CoScGe<sub>3</sub> in #65; r2SCAN meta-GGA; cell volume per atom: 16.8 Å³ per atom
NaCl-type barium oxide; r2SCANh; cell volume per atom: 21.2 Å³ per atom
Zr2ZnIn3 in Cmmm; r2SCAN meta-GGA; cell volume per atom: 20.9 Å³ per atom
Al<sub>2</sub>Ca<sub>2</sub>BaO<sub>6</sub> in #14, no spin; r2SCAN meta-GGA; cell volume per atom: 14.4 Å³ per atom
Ba<sub>3</sub>P<sub>4</sub> in #43; r2SCAN meta-GGA; cell volume per atom: 30.4 Å³ per atom; vs expt.: volume = 29.74 Å³/atom (diffraction)
Mg<sub>3</sub>O<sub>5</sub>H<sub>4</sub> in #164; r2SCAN+rVV10; cell volume per atom: 8.2 Å³ per atom
Ga<sub>2</sub>Te<sub>2</sub>Se in #44; r2SCAN+rVV10; cell volume per atom: 29.3 Å³ per atom
Hf3Cr2Ga6 in Pmmn; r2SCAN meta-GGA; cell volume per atom: 16.7 Å³ per atom
nickel chromate in #63; r2SCAN meta-GGA; cell volume per atom: 11.3 Å³ per atom; vs expt.: volume = 11.51 Å³/atom (diffraction)
CaO<sub>3</sub> in #41; HSE06 hybrid DFT; cell volume per atom: 12.2 Å³ per atom
B31 rhodium germanide; DFT (PBEsol); cell volume per atom: 14.8 Å³ per atom; vs expt.: volume = 15.01 Å³/atom (diffraction)
In<sub>4</sub>Pt<sub>2</sub>Ba in #62; r2SCAN meta-GGA; cell volume per atom: 24.3 Å³ per atom